Calculated properties

ZnZr₄In₅ [P4/mmm], using the MgZr₄In₅ cell parameters
functional: OFR2
N(E) within ~0.2 eV of E_F: 0.580 states/eV per atom

platinum sesquisulfide (Pt₂S₃) [R-3m]
functional: GFN1-xTB (tight binding)
N(E) within ~0.2 eV of E_F: 0.261 states/eV per atom

MnIr₂In₄ [R-3m]
functional: r2SCAN
remark: not the ground state
N(E) within ~0.2 eV of E_F: 0.336 states/eV per atom
spin polarization near E_F: -24.65 %
polycrystalline shear modulus in the Voigt-Reuss-Hill approximation: 36.07 GPa
polycrystalline Young's modulus (Hill): 99.10 GPa
elastic modulus C11: 190.5 GPa
elastic modulus C12: 133.8 GPa

TiPt₂Al [P4/mmm], using the TiCu₂Al cell parameters
functional: LDA
N(E) within ~0.2 eV of E_F: 0.762 states/eV per atom
avg. Fermi velocity v_F: 3.813 10⁵ m/s

PrRhNiGeSb [P4/nmm]
functional: PBEsol
N(E) within ~0.2 eV of E_F: 2.117 states/eV per atom
spin polarization near E_F: 75.37 %
maximum local spin moment: 1.921 μ_B

Nb₃V₃Fe₂ [Fmmm], Fmmm site ordering, fraction of unlike pairs = 50%
functional: r2SCAN
N(E) within ~0.2 eV of E_F: 0.644 states/eV per atom
energy per atom referenced to the Fmmm-ordered phase with 75% unlike pairs: -24.92 meV per atom

KB6 [Pm-3m]
functional: HSE06
N(E) within ~0.2 eV of E_F: 0.134 states/eV per atom
polycrystalline shear modulus in the Voigt-Reuss-Hill approximation: 115.2 GPa
polycrystalline Young's modulus (Hill): 271.6 GPa
elastic modulus C11: 379.1 GPa
elastic modulus C12: 21.37 GPa
elastic modulus C44: 85.22 GPa

Zr2AgNi3In2 [P-4m2], +3% uniaxial strain along [001], other dimensions held
functional: r2SCAN
N(E) within ~0.2 eV of E_F: 0.649 states/eV per atom
ΔE vs. the undeformed cell: 7.264 meV per atom
tension-positive uniaxial stress: 4.636 GPa

Zr2NiGa [P4/mmm]
functional: r2SCAN
N(E) within ~0.2 eV of E_F: 0.871 states/eV per atom
avg. Fermi velocity v_F: 3.020 10⁵ m/s

L10 CoPt
functional: r2SCAN
N(E) within ~0.2 eV of E_F: 0.753 states/eV per atom
avg. Fermi velocity v_F: 4.519 10⁵ m/s
spin polarization near E_F: -60.68 %
maximum local spin moment: 2.164 μ_B
experimental value: ordered moment = 1.7 μB (for Co, on a powder)

TiRhPtCu [Pmmm], at 6 GPa
functional: SG4
N(E) within ~0.2 eV of E_F: 0.204 states/eV per atom
avg. Fermi velocity v_F: 4.189 10⁵ m/s

Ti₂ZrSe₂Te₄ [P3m1]
functional: r2SCAN+rVV10
N(E) within ~0.2 eV of E_F: 0.485 states/eV per atom

ZrTiPd₂ [P4/mmm], ε_biax = -0.5% in the (001) plane
functional: PBEsol
N(E) within ~0.2 eV of E_F: 0.961 states/eV per atom
avg. Fermi velocity v_F: 3.656 10⁵ m/s
ΔE vs. the undeformed cell: 0.373 meV per atom
average in-plane stress (σ_xx + σ_yy)/2 (tensile > 0): -0.617 GPa

NbCo₄Al₃ [I4/mmm]
functional: PBEsol
N(E) within ~0.2 eV of E_F: 0.415 states/eV per atom
spin polarization near E_F: 46.72 %
maximum local spin moment: 0.569 μ_B

Ga₄AlAsBi₄ [Imm2]
functional: r2SCAN
N(E) within ~0.2 eV of E_F: 0.043 states/eV per atom

Ca₂Au₂Ga₃Al [Cm], external pressure of 8 GPa
functional: r2SCAN
N(E) within ~0.2 eV of E_F: 0.272 states/eV per atom

BaPd₂Zn [Pmmn]
functional: r2SCAN
remark: doubtful
N(E) within ~0.2 eV of E_F: 0.388 states/eV per atom

Ba2Ni3Sb2O2 [I4/mmm]
functional: WC
N(E) within ~0.2 eV of E_F: 0.645 states/eV per atom
spin polarization near E_F: -17.54 %

CoPd₂Pt₄ [R3m]
functional: r2SCAN
N(E) within ~0.2 eV of E_F: 1.219 states/eV per atom
spin polarization near E_F: -24.07 %
maximum local spin moment: 2.167 μ_B

Mg₂NiAg [Fm-3m]
functional: r2SCAN
N(E) within ~0.2 eV of E_F: 0.420 states/eV per atom
avg. Fermi velocity v_F: 8.081 10⁵ m/s
polycrystalline shear modulus in the Voigt-Reuss-Hill approximation: 33.23 GPa
polycrystalline Young's modulus (Hill): 87.86 GPa
elastic modulus C11: 100.7 GPa
elastic modulus C12: 73.20 GPa

MnRhNiAl [Pmmm], using the MnRhNiGa cell parameters
functional: r2SCAN
N(E) within ~0.2 eV of E_F: 0.320 states/eV per atom
avg. Fermi velocity v_F: 5.063 10⁵ m/s
spin polarization near E_F: 9.12 %
maximum local spin moment: 3.862 μ_B
M_orb for the most magnetic atomic species: 0.009 μ_B

YPt₅As [P4/mmm]
functional: LAK
N(E) within ~0.2 eV of E_F: 0.273 states/eV per atom

Ti2WCr2Mo [C2/m]
functional: PBEsol
N(E) within ~0.2 eV of E_F: 0.555 states/eV per atom

Ni₃Sb₂ [Ibam]
functional: LDA
N(E) within ~0.2 eV of E_F: 0.480 states/eV per atom